r²SCAN run on La₂Ag₂Si₃O₁₀ (space group I4/mmm) finished: electron effective mass = 0.68 electron masses
SevenNet-0+D3(BJ) (machine-learned potential) run on calomel (mercury(I) chloride) finished: volume = 27.9 Å³ per atom; vs expt.: volume = 27.35 Å³/atom (diffraction)
MACE-MPA-0 (machine-learned potential) run on TiNiSi2 (space group Pmn21) finished: formation energy = -0.57 eV per atom
HSE06@PBE run on HfSi2O6 (space group C222), at 12 GPa finished: calculated band gap = 6.41 eV
GGA-PBE run on AlGa₂Sb₃ (space group Imm2) finished: lattice constant a = 4.413 Å, lattice constant b = 13.20 Å, lattice constant c = 6.199 Å, density = 4.892 g/cm³, mean distance to the nearest neighbour = 2.690 Å, shortest distance from Al to its first shell of neighbours = 2.695 Å
GGA-PBE run on FeCoNi2B2 (space group Fmm2), +2.25% shear strain between [100] and [010] finished: mean distance to the nearest neighbour = 2.122 Å, shortest distance from B to its first shell of neighbours = 2.103 Å, longest distance from B to its first shell of neighbours = 2.183 Å
PET-MAD-S 1.6 (machine-learned potential) run on CuTe₂I, sheet (remark: without LO-TO splitting) finished: highest zone-center phonon = 190 cm⁻¹
MACE-MPA-0 (machine-learned potential) run on Sn₃Cu₂Au (space group Cm), +1.5% biaxial strain in the (001) plane finished: volume = 21.2 Å³ per atom
MACE-MPA-0 (machine-learned potential) run on NdYO₃ (space group P3m1) finished: formation energy = -3.56 eV per atom
mBJ run on Al4P3As (space group P-4m2) finished: electron effective mass = 0.35 electron masses
PBE0@PBE run on CdCl2 (space group P-4m2) finished: calculated band gap = 5.01 eV; vs expt.: CdCl2 (phase not stated): band gap = 6.7 eV (35 K, approximate, onset of interband transition above exciton peak, reflectance)
r²SCAN run on Cr₂SbTe (space group P6̄m2), -1.2% biaxial strain in the (0001) plane finished: magnetic moment = 1.75 μB per atom